Computed values

Within DFT-r2SCAN, KRu2P2 (I4/mmm) is found to have a cell volume per atom of 20 Å³/atom.
Within DFT-r2SCAN, CoPO4 (P3_121) is found to have a theoretical density of 3.16 g/cm³ and an E_coh per atom of 5.09 eV per atom.
As measured, BiSBr (Pnma) has a smallest direct gap of 2.03 eV (film, photothermal deflection spectroscopy). demicheleite-(Br) (BiSBr) was studied in DFT-HSE06, where its calculated smallest direct band-gap energy Eg,dir equals 2.78 eV.
Li7N2F (R3m) was studied in DFT-r2SCAN, where its cell volume per atom equals 9 Å³/atom.
Within r2SCAN+rVV10, NaRh2P2 (Pnma) is found to have an E_form of -0.7 eV per atom.
Ba4Cu3ReO12 (R-3m) was studied in DFT-r2SCAN, where its cell volume per atom equals 13 Å³/atom.
Within DFT-r2SCAN, Mn3NiC (Pm-3m) is found to have a magnetic moment per atom of 0.0 Bohr magnetons per atom.
Within DFT-r2SCAN, Mg13Ni2Pb2 (Immm) is found to have an E_form of 0.0 eV per atom.
ordered AgI0.5Br0.5 (Pmmm) was studied in r2SCAN+rVV10, where its theoretical density equals 6.81 g/cm³ and its E_coh per atom equals 2.66 eV per atom.
Experiment gives InOF (Fddd) a volume of 12.48 Å³/atom (diffraction). InOF (F-43m) was studied in DFT-r2SCAN, where its cell volume per atom equals 12 Å³/atom.
Within DFT-r2SCAN, Mn6FeOsGe (Pmn2_1) is found to have a cell volume per atom of 14 Å³/atom.
Mn3Cu6Ge4 (P6/mmm) was studied in DFT-r2SCAN, where its E_form equals 0.1 eV per atom.